DFT results

HSE06 predicts that AsLaPt (#63) has a volume of 22.3 Å³/atom.
mBEEF gives BiGa2Ir4Nb4Sb (#82) a volume of 18.7 Å³/atom.
GGA-PBEsol predicts that BiLuO3 (#148) (at a pressure of 4 GPa) has a min. optical phonon freq. at Γ (imag. as negative) of 107.2 cm-1, a one-third of the trace of the high-frequency dielectric tensor of 5.774, a long-wavelength index of refraction (isotropic average) of 2.403 and an optical anisotropy Δn (n_e − n_o) of -0.040.
SevenNet-l3i5 (machine-learned potential) gives BaAuGe3 (I4mm) a K_0 of 58 GPa.
DD-PBE0 gives monoclinic HfO2 (#14) (+1% isotropic strain within the (010) plane) a calculated minimum direct energy gap of 6.083 eV. Experimentally, unstrained HfO2 (monoclinic, P21/c) has a smallest direct gap of 5.61 eV (powder, 300 K, diffuse reflectance).
GGA-PBEsol gives GeSiTa2Ti2 (#99) (cell parameters taken from Ta2V2GeSi) a resistivity ρ at 300 K of 17.1 μΩ cm.
r²SCAN+D3(BJ) gives ordered Cd0.5Zn0.5S (#31) a volume of 21.9 Å³/atom.
r²SCAN gives MgSc2Si2 (#127) (cell parameters taken from Sc2AlSi2) (remark: doubtful) an electronic DOS in a window of about ±0.2 eV centered on the Fermi energy of 0.353 states/eV per atom.
GGA-PBEsol predicts that HfO4Sn (#11) (remark: without LO-TO splitting) has a highest-frequency Γ mode without LO–TO splitting of 946 cm-1.
HSE06 gives cubic O2Zn (-0.5% isotropic strain within the (110) plane) a calculated band-gap energy of 4.46 eV. In experiments on O2Zn (Pa-3), the band gap is 4.5 eV (nanostructure, optical measurement).
GGA-PBEsol gives Cr2Ta2C3 (C2/m) a min. optical phonon freq. at Γ (imag. as negative) of 133.8 cm-1.
vdW-DF gives MnNb (#221) an electronic DOS in a window of about ±0.2 eV centered on the Fermi energy of 0.357 states/eV per atom, a mean magnitude of the group velocity on the Fermi surface of 6.112 10⁵ m/s, a Voigt–Reuss–Hill shear modulus of 83.81 GPa, an aggregate Young's modulus Y (VRH) of 221.2 GPa, an elastic constant C11 of 387.1 GPa and an elastic constant C12 of 112.8 GPa.
r²SCAN predicts that AgAl6CuNi4 (#12) (cell parameters taken from Ti4CuAgAl6) has an electronic DOS in a window of about ±0.4 eV centered on the Fermi energy of 0.438 states/eV per atom.
MACE-MPA-0+D3(BJ) (machine-learned potential) predicts that K2S (#136) has a volume of 39.5 Å³/atom. Experiment gives K2S (Fm-3m) a volume of 33.65 Å³/atom (diffraction).
MS-PBEl gives HfNZr2 (#5) (+1% uniaxial deformation along [100]) an electronic DOS in a window of about ±0.2 eV centered on the Fermi energy of 0.521 states/eV per atom, an E_strained − E_unstrained of 0.881 meV/atom and a longitudinal stress in uniaxial tension (+) or compression (−) of 1.681 GPa.
HSE12 predicts that Rh5Sn (#65) has a volume of 14.3 Å³/atom.
GGA-PBEsol predicts that B2S6SnTi (#148) (-0.5% isotropic strain within the (0001) plane) has an E_strained − E_unstrained of 0.331 meV/atom and a direction-averaged in-plane stress σ_ip (positive for tension) of -0.543 GPa.
r²SCAN predicts that HNa2PS4 (#1) has an E_f of -0.78 eV per atom.
mBEEF predicts that BaCaCdSb2 (#36) (remark: doubtful: it includes the strain energy of another functional's geometry) has an E_f of -0.99 eV per atom.
HSE03 gives O2Sc (#2) (uniaxial [001] strain of +3%, laterally clamped) a calculated band-gap energy of 0.00 eV.
GGA-PBEsol gives Ga2SSe2 (#8) a conduction-band effective mass of 0.14 m0.
DD-r²SCANH predicts that AgCd2GaTe4 (#121) ((001) plane strained biaxially by +1%, remaining dimensions unchanged) has a calculated minimum direct energy gap of 1.454 eV.
LDA gives La2MgO6Zr (#148) a reciprocal of the direction-averaged inverse hole effective mass of 1.118 m0.
GGA-PBEsol gives AuCd-type MoPt (remark: without LO-TO splitting) a highest-frequency Γ mode without LO–TO splitting of 227 cm-1.
HSE06 predicts that S2Se2TeZn5 (#160) has a volume of 23.0 Å³/atom.
r²SCAN predicts that C6Si5V (#156) has a calculated band-gap energy of 0.00 eV.
GGA-PBEsol predicts that CN2Nb2Ta (#38) has an electronic DOS in a window of about ±0.2 eV centered on the Fermi energy of 0.439 states/eV per atom, a Voigt–Reuss–Hill shear modulus of 206.1 GPa, an aggregate Young's modulus Y (VRH) of 511.0 GPa, a Drude plasma energy ħω_p averaged over directions of 3.661 eV, a mean ρ_0 × λ over crystal directions of 13.84 10⁻¹⁶ Ω m² and a Poisson's ratio (Hill) of 0.240.
GGA-PBEsol gives AlCr2Fe (#47) (+2.4% isotropic strain within the (001) plane) (remark: doubtful) an a-axis lattice constant of 2.964 Å, a b-axis length of 3.967 Å, a unit-cell edge length c of 4.036 Å, a density of 6.538 g/cm³, a mean NN distance of 2.476 Å and a shortest Al nearest-neighbour distance of 2.476 Å.
GFN1-xTB (tight binding) gives Ga3AlPAs3 (Pmm2) (-0.75% uniaxial strain along [010]) an E_strained − E_unstrained of 0.355 meV/atom and a longitudinal stress in uniaxial tension (+) or compression (−) of -0.678 GPa.
GGA-PBEsol gives AgBaO2 (#123) a min. optical phonon freq. at Γ (imag. as negative) of 93.71 cm-1.
GGA-PBEsol predicts that Ca2SnF8 (C2/m) has an E_f of -3.29 eV per atom.
GGA-PBEsol predicts that CdO6STi (#149) has a Voigt–Reuss–Hill shear modulus of 53.26 GPa, an aggregate Young's modulus Y (VRH) of 142.1 GPa, an elastic constant C11 of 308.9 GPa, an elastic constant C12 of 169.3 GPa and an elastic constant C13 of 70.61 GPa.